Computed values

Formula  Space group  Functional  RPA atomic volume [Å³/atom]  experiment
GaMg2PN4  Pmn21  the RPA on the volume (on r2SCAN's orbitals)  10.99  -
Hf2ZnAl3  R-3m  the RPA on the volume (on r2SCAN's orbitals)  16.84  -
Li2NaAsO4  Pmn21  the RPA on the volume (on PBEsol's orbitals)  11.50  -
ThPS  P4/nmm  the RPA on the volume (on r2SCAN's orbitals)  21.29  -
HgLiAsO4  I-4  the RPA on the volume (on r2SCAN's orbitals)  14.58  -
AlInO3  P63/mmc  the RPA on the volume (on r2SCAN's orbitals)  10.92  -
hexagonal K3Sb  -  the RPA on the volume (on r2SCAN's orbitals)  42.03  volume = 42.02 Å³/atom (diffraction)
LaNaO2  I41/amd  the RPA on the volume (on PBEsol's orbitals)  16.44  -
Ga3ZnSb4  I-42m  the RPA on the volume (on r2SCAN's orbitals)  27.90  -
Li3TlCl6  C2/m  the RPA on the volume (on r2SCAN's orbitals)  21.13  -
NaAlMo2O8  C2/c  the RPA on the volume (on PBEsol's orbitals)  14.21  volume = 14.07 Å³/atom (diffraction)
U2Ca3Na6O12  C2  the RPA on the volume (on PBEsol's orbitals)  14.23  -
K2NaCl3  P-3m1  the RPA on the volume (on PBEsol's orbitals)  27.87  -
Co2SrH6  Pmma  the RPA on the volume (on r2SCAN's orbitals)  8.73  -
HfPt2Si  Pnma  the RPA on the volume (on r2SCAN's orbitals)  15.94  -
AgLiO  I4/mmm  the RPA on the volume (on r2SCAN's orbitals)  13.20  -
Th3AsN3  R-3  the RPA on the volume (on r2SCAN's orbitals)  21.71  -
elpasolite LaLiCs2Br6  -  the RPA on the volume (on r2SCAN's orbitals)  34.87  -
Th3As2N2  C2/m  the RPA on the volume (on r2SCAN's orbitals)  22.52  -
MgBF5  C2/c  the RPA on the volume (on r2SCAN's orbitals)  11.24  -
Na3Zn2O4  Pnnm  the RPA on the volume (on r2SCAN's orbitals)  12.64  -
Al2K2Sb2O7  P-3m1  the RPA on the volume (on r2SCAN's orbitals)  17.14  volume = 17.00 Å³/atom (293 K, diffraction)
Bi4Mg5Sr  P-3m1  the RPA on the volume (on r2SCAN's orbitals)  29.15  -
AlCdAgTe3  Cm  the RPA on the volume (on r2SCAN's orbitals)  31.86  -
BaTl2Te2  P-3m1  the RPA on the volume (on r2SCAN's orbitals)  40.34  -
MnLi2TeO6  R3  the RPA on the volume (on r2SCAN's orbitals)  9.38  -
ordered Mg0.5Cd0.5S  P-4m2  the RPA on the volume (on r2SCAN's orbitals)  23.65  -
cubic WNa2O4  -  the RPA on the volume (on PBEsol's orbitals)  13.43  volume = 13.59 Å³/atom (298 K, diffraction)
AgMgLa  P-62m  the RPA on the volume (on r2SCAN's orbitals)  25.64  -
Al2Th2C3  Pnnm  the RPA on the volume (on r2SCAN's orbitals)  15.78  -
Ti2Ni2Be15  R-3m  the RPA on the volume (on r2SCAN's orbitals)  9.05  -
struvite-type TlMgPO4·6H2O  -  the RPA on the volume (on r2SCAN's orbitals)  9.34  -